First-principles data

| compound | symmetry | system | experimental value | theory | remark | result |
|---|---|---|---|---|---|---|
| InBP$_2$ | R3m | neutral phosphorus-site vacancy (4-fold site), pure-element reservoirs, 28-atom supercell | - | r2SCAN+rVV10 | - | E$_{form}$ -0.07 eV |
| Ag | R-3m | - | Ag (Fm-3m): volume = 16.87 Å³/atom (diffraction) | PBE | - | cell volume per atom 17.8 Å^3/atom |
| RhTe2 | Pa-3 | As substituting for Te, 1 in 16 | - | r2SCAN | - | a 6.468 angstrom; average of the 4 shortest interatomic distances from the doping site 2.620 angstrom; relative change in volume per atom -1.575 % |
| GaAlAs$_2$ | P2/m | neutral gallium-site vacancy, pure-element reservoirs, 32-atom supercell | - | PBEsol | - | E$_{form}$ 2.31 eV |
| MgZnSe2 | P3m1 | (11-20) surface, 4.1 Å film | - | PBE0@PBE | - | valence band maximum below the vacuum level 7.32 eV |
| NbCrC(100) surface | P4/nmm | 7.7 Å thick layer | - | PBEsol | - | mean distance to the closest neighbouring atom 2.003 angstrom; distance between the top and bottom atomic planes of the slab 6.229 angstrom; minimum atomic pair distance r$_{min}$ 1.901 angstrom |
| tetragonal YOCl | P4/nmm | - | formation enthalpy = -1005 kJ/mol (powder, 298 K, solution calorimetry in 4 N HCl) | PBE | - | E$_{form}$ -3.10 eV per atom |
| EuO | - | (110) surface slab, about 9 Å thick, with gadolinium in place of the outermost europium | - | PBEsol | - | max. atomic spin moment m$_s$ 6.778 Bohr magnetons |
| 1T-PtSe$_2$ | - | antimony substitutional on selenium, sublattice concentration 1/18 | - | SevenNet-0 (machine-learned potential) | doubtful: it includes the strain energy of another functional's geometry | substitution energy -0.35 eV |
| BaSrZrTiO6 | F-43m | - | - | SevenNet-l3i5 (machine-learned potential) | - | elastic Debye temperature θ$_D$ 525.7 K |
| In4AlP4As | Cm | - | - | r2SCAN | - | cell volume per atom 25.1 Å^3/atom |
| Au$_3$AgIn | P3m1 | cadmium substitutional on indium, sublattice concentration 1/6 | - | PBE | - | substitution energy 0.16 eV |
| TaMo3S6Te2 | P-6m2 | - | - | LDA | - | density of states N(E) averaged over approximately E$_F$ ± 0.4 eV 0.228 states/eV per atom |
| GeSi2N4 | P21/m | (010) surface, 4.4 Å film | - | WC | doubtful: it includes the strain energy of another functional's geometry | surface energy σ 2.70 J/m² |
| Co$_2$CuAl(001) surface | C2/c | 8.3 Å thick layer | - | PBEsol | - | surface energy σ 1.79 J/m² |
| InSn | C2/m | - | - | PET-OMAD-S (machine-learned potential) | doubtful | E$_{form}$ -0.01 eV per atom |
| CdZnS2 | R3m | (11-20) surface, 9.8 Å film | - | PET-OMAD-S (machine-learned potential) | - | surface energy σ 0.36 J/m² |
| CoPtNi(010) surface | Imm2 | 5.4 Å thick layer | - | EAM (force field) | - | surface energy σ 2.40 J/m² |
| C54 TiSi2 | Fddd | (010) surface, 4.1 Å film | - | LDA | - | density of states N(E) averaged over approximately E$_F$ ± 0.2 eV 0.778 states/eV per atom |
| Ta2WMo | Immm | - | - | PBEsol | - | incompressibility 254 GPa |
| SrCu$_4$As$_2$(10-10) surface | R-3m | 6.1 Å thick layer | - | r2SCAN | doubtful: it includes the strain energy of another functional's geometry | surface energy σ 0.94 J/m² |
| Ge$_4$S$_2$SeTe | Pm | neutral sulfur-site vacancy (site 1 of 2), pure-element reservoirs, 32-atom supercell | - | r2SCAN+rVV10 | doubtful: it includes the strain energy of another functional's geometry | E$_{form}$ 2.77 eV |
| Al7P3SbAs3 | P1 | - | - | PBE | - | harmonic average of the effective mass of holes over crystal directions 0.334 mₑ; ΔH$_{mix}$ relative to Al$_7$P$_3$As$_4$ (C2) and Al$_7$P$_3$Sb$_4$ (C2) 6.978 meV/atom |
| full-Heusler LiIrGa$_2$ | - | - | - | PBEsol | - | density of states N(E) averaged over approximately E$_F$ ± 0.4 eV 0.389 states/eV per atom |